{"compound": "BeHgS2", "space_group": "P-4m2", "method": "PBEsol", "V/N [Å3/atom]": 19.0}
{"compound": "Na2MgZrS4", "space_group": "P2/m", "method": "SevenNet-l3i5 (machine-learned potential)", "V/N [Å3/atom]": 20.5}
{"compound": "BaAsF", "space_group": "Cmcm", "system": "-1% biaxial strain in the (001) plane", "method": "PET-MAD-S 1.6 (machine-learned potential)", "V/N [Å3/atom]": 23.6}
{"compound": "BiPTe2I2", "space_group": "Pm", "method": "LDA", "V/N [Å3/atom]": 33.0}
{"compound": "Cd3HgZn2Te6", "space_group": "P3m1", "system": "at 1.5 GPa", "method": "PET-OMat-S (machine-learned potential)", "V/N [Å3/atom]": 32.9}
{"compound": "SrCaAuP", "space_group": "F-43m", "method": "N12-SX", "V/N [Å3/atom]": 24.5}
{"compound": "Cs2BaMgI2Br4", "space_group": "I4/mmm", "method": "MACE-MPA-0+D3(BJ) (machine-learned potential)", "V/N [Å3/atom]": 41.7}
{"compound": "CsKAg2ZrS4", "space_group": "P2", "system": "-1.2% biaxial strain in the (010) plane", "method": "r2SCAN", "V/N [Å3/atom]": 27.9}
{"compound": "WC-type WN", "system": "+1% biaxial strain in the (10-10) plane", "method": "r2SCAN", "V/N [Å3/atom]": 10.3, "observed": "unstrained WN (P-6m2): volume = 10.23 Å³/atom (diffraction)"}
{"compound": "Ti3AgN2", "space_group": "P6_3/mmc", "method": "PBEsol", "V/N [Å3/atom]": 12.0}
{"compound": "Li2BeSnTe4", "space_group": "I-4", "method": "r2SCAN", "V/N [Å3/atom]": 29.8}
{"compound": "CaLaIrRuSn2", "space_group": "Pmm2", "method": "PET-MAD-S 1.6 (machine-learned potential)", "V/N [Å3/atom]": 24.3}
{"compound": "HfNbTi2C4", "space_group": "Cmmm", "method": "PBEsol", "V/N [Å3/atom]": 10.8}
{"compound": "InGa5Bi6", "space_group": "P3m1", "system": "-3% biaxial strain in the (0001) plane", "method": "BEEF-vdW", "V/N [Å3/atom]": 34.3}
{"compound": "CoAu2CuSn2", "space_group": "Immm", "system": "-0.75% uniaxial strain along [100]", "method": "PET-OMat-S (machine-learned potential)", "remark": "not the ground state", "V/N [Å3/atom]": 18.1}
{"compound": "PSCl", "space_group": "P3m1", "method": "rev-vdW-DF2", "V/N [Å3/atom]": 20.3}